Simulation summary

rutile CrO2 (space group P42/mnm) by DFT-PBEsol -> unit-cell parameter a 4.397 Å, c 2.890 Å [experiment: a = 4.41 Å]
WGeSi (space group I4mm), Cr substituting for W, 1 in 9 by DFT-PBE -> unit-cell parameter a 3.275 Å, c 8.055 Å, average nearest-neighbor distance at the 10-coordinate dopant site 2.647 Å, volume change per atom -0.995 %
ditantalum pentoxide (space group Pbam, No. 55) by DFT-PBEsol -> unit-cell parameter a 5.701 Å, cell length b 11.96 Å, c 3.572 Å
GaAlNAs (space group R3m) by DFT-PBE -> unit-cell parameter a 3.549 Å, c 18.25 Å
B2 nickel monoaluminide (space group Pm-3m, No. 221), Ga(Al), doped with 12.5% gallium by DFT-r2SCAN -> unit-cell parameter a 2.863 Å, average nearest-neighbor distance at the 8-coordinate dopant site 2.484 Å, volume change per atom 0.240 %
Ge4Si (space group Imm2) by DFT-PBEsol -> unit-cell parameter a 3.977 Å, cell length b 19.86 Å, c 5.614 Å, calculated density 4.771 g/cm^3, nearest-neighbor distance averaged over all atoms 2.419 Å, average distance from Si to its 4 nearest neighbors 2.408 Å
Ga2AlN3 (space group Imm2), Si substituting for Ga, 1 in 10 by DFT-r2SCAN -> unit-cell parameter a 3.145 Å, cell length b 9.430 Å, c 4.440 Å, average nearest-neighbor distance at the 4-coordinate dopant site 1.781 Å, volume change per atom -0.691 %
CoNiSi4 (space group R-3m) by DFT-PBEsol -> unit-cell parameter a 3.771 Å, c 18.49 Å
H2FeO2, isolated sheet by DFT-r2SCAN (remark: doubtful: the cells may differ in a second way, such as a distortion that only some of them made, so their differences needn't come from the stated change) -> unit-cell parameter a 3.228 Å, height difference Δz between the highest and lowest atoms 3.970 Å
Ga2AsSb (space group P3m1), Si substituting for Ga (next to 3 As and 1 Sb), 1 in 18 by DFT-PBE -> unit-cell parameter a 4.233 Å, c 6.928 Å, average nearest-neighbor distance at the 4-coordinate dopant site 2.513 Å, volume change per atom -0.013 %
Zn4SSeTe2 (space group Cm, No. 8) by DFT-PBE -> unit-cell parameter a 13.78 Å, cell length b 4.168 Å, c 7.202 Å, calculated density 5.121 g/cm^3, nearest-neighbor distance averaged over all atoms 2.479 Å, conventional unit cell angle β 100.2 °
LiSrSb (space group Pnma, No. 62) by DFT-r2SCAN -> unit-cell parameter a 8.071 Å, cell length b 4.830 Å, c 8.499 Å [experiment: a = 8.044, b = 4.816, c = 8.455 Å (diffraction, on the paper's own axes)]
WMoCuAl5 (space group P4/mmm, No. 123), Co(W), 1 out of 4 by DFT-PBEsol -> unit-cell parameter a 3.755 Å, c 8.104 Å, average nearest-neighbor distance at the 12-coordinate dopant site 2.735 Å, volume change per atom -0.912 %
VNbCN (space group R3m, No. 160), Sb(V), doped with 14.3% antimony by DFT-PBE -> unit-cell parameter a 3.082 Å, c 15.23 Å, average nearest-neighbor distance at the 6-coordinate dopant site 2.200 Å, volume change per atom 3.717 %
Cd5S3Se2 (space group Cm, No. 8) by DFT-PBE -> unit-cell parameter a 14.15 Å, cell length b 4.266 Å, c 10.45 Å, conventional unit cell angle β 119.6 °
Zn2AsBr, isolated sheet by DFT-PBE -> unit-cell parameter a 4.161 Å, height difference Δz between the highest and lowest atoms 3.653 Å
InGaO3 (space group R-3, No. 148) by DFT-PBEsol -> unit-cell parameter a 5.242 Å, c 14.12 Å, calculated density 6.897 g/cm^3, nearest-neighbor distance averaged over all atoms 1.988 Å, shortest interatomic distance 1.958 Å
NaCl-type strontium monoselenide by DFT-PBEsol -> unit-cell parameter a 6.204 Å, calculated density 4.633 g/cm^3, nearest-neighbor distance averaged over all atoms 3.102 Å, average distance from Sr to its 6 nearest neighbors 3.102 Å [experiment: a = 6.234 Å (rock-salt (B1)), density = 4.54 g/cm³]
arsenic, isolated sheet by DFT-PBEsol (remark: doubtful: the cell's symmetry or starting geometry may have kept it from a lower structure) -> unit-cell parameter a 3.698 Å, cell length b 4.426 Å, height difference Δz between the highest and lowest atoms 2.402 Å
NaNbO3 (space group R3c) by DFT (LDA) -> unit-cell parameter a 5.425 Å, c 13.57 Å [experiment: a = 5.481, c = 13.685 Å (12 K, neutron powder diffraction)]
Hf2TiGeO8 (space group Cm, No. 8) by DFT-PBE -> unit-cell parameter a 10.96 Å, cell length b 3.924 Å, c 7.662 Å
1T-HfSe2 (space group P-3m1), N substituting for Se, 1 in 18 by PBE+D3(BJ) -> unit-cell parameter a 3.687 Å, c 6.100 Å, average nearest-neighbor distance at the 3-coordinate dopant site 2.041 Å, volume change per atom -2.329 %
CuGaTe2 (space group R3m), P substituting for Te (next to 1 Cu and 3 Ga), 7.14% P by DFT-PBEsol -> unit-cell parameter a 4.195 Å, c 20.57 Å, average nearest-neighbor distance at the 4-coordinate dopant site 2.351 Å, volume change per atom -2.899 %
Mo4S5Te3 (space group P3m1, No. 156) by r²SCAN+D3(BJ) -> unit-cell parameter a 3.297 Å, c 26.08 Å